{"compound": "monoclinic C₁₂H₉NOS₂", "space_group": "P2₁/c, #14", "method": "rVV10", "remark": "doubtful: the cell isn't fully relaxed", "mean electron mass [electron masses]": 3.48}
{"compound": "triclinic Mg₂As₂O₇", "space_group": "P1̄, #2", "method": "PBEsol", "mean electron mass [electron masses]": 0.41}
{"compound": "rhombohedral Ti₂SnSrO₆", "space_group": "R3, #146", "system": "at 4 GPa", "method": "PBEsol", "remark": "doubtful", "mean electron mass [electron masses]": 3.77}
{"compound": "rhombohedral CuInS₂", "space_group": "R3̄m, #166", "method": "revTPSS", "mean electron mass [electron masses]": 0.22, "expt.": "CuInS2 (I-42d): electron mass = 0.16 m_e"}